Calculated properties

Formula & Space group & Method & Mean atomic volume [Å³ per atom] & experimental value \\
\hline
La2Sb & P4/nmm & SevenNet-l3i5 (machine-learned potential) & 32.7 & La2Sb (I4/mmm): volume = 32.32 Å³/atom (diffraction) \\
BaMg2Sb2 & I4/mmm & r²SCAN & 31.0 & BaMg2Sb2 (P-3m1): volume = 31.92 Å³/atom (diffraction) \\